SeSnTe in P-3m1 | vdW-DF-cx | calculated bandgap energy: 0.00 eV
CdO2Zn in R3m, +3% biaxial strain in the (10-10) plane | r2SCAN | strain energy E_s: 11.65 meV/atom | mean in-plane stress (negative in compression): 4.554 GPa
AsCu4Sn in P4mm | MACE-MPA-0 (machine-learned potential) | shear modulus (VRH average): 22.96 GPa | aggregate Young's modulus Y (VRH): 63.84 GPa | elastic constant C11: 130.4 GPa | elastic constant C12: 74.40 GPa | elastic constant C13: 78.90 GPa | elastic constant C33: 150.4 GPa
AgAu2Sn in F-43m | PET-MAD-S 1.6 (machine-learned potential) | elastic constant C11: 81.22 GPa | elastic constant C12: 101.4 GPa | elastic constant C44: 20.27 GPa
hcp Mg in P63/mmc, -1% biaxial strain in the (0001) plane | RPBE | D(E) averaged from about 0.2 eV below to about 0.2 eV above E_F: 0.403 states/eV per atom | Fermi velocity averaged over the Fermi surface: 9.680 10⁵ m/s
BiSb in R3m | LDA | lowest q = 0 optical phonon frequency ν_opt (minus sign if imaginary): 84.60 cm⁻¹
MgCNi3 in Pm-3m | PBE | D(E) averaged from about 0.2 eV below to about 0.2 eV above E_F: 0.868 states/eV per atom
Hf2NbO8Ti in P2, +1.5% uniaxial strain along [010], other dimensions held | r2SCAN | maximum local spin moment: 0.540 μ_B
GdNi5 in P6/mmm | PBEsol | volume: 13.1 Å³/atom; vs lab value: volume = 13.79 Å³/atom (diffraction)
Fe3Ge4Mo in R3 | MACE-MPA-0 (machine-learned potential) | shear modulus (VRH average): 63.65 GPa | aggregate Young's modulus Y (VRH): 160.2 GPa | elastic constant C11: 188.8 GPa | elastic constant C12: 65.19 GPa | elastic constant C13: 73.36 GPa | elastic constant C33: 196.2 GPa
Nb in Im-3m | RPBE | D(E) averaged from about 0.2 eV below to about 0.2 eV above E_F: 1.566 states/eV per atom | Fermi velocity averaged over the Fermi surface: 5.427 10⁵ m/s
Fe3MnPd2Pt2 in Pmmm, -2.4% uniaxial strain along [100] | PBEsol | net magnetization: 1.65 Bohr magnetons per atom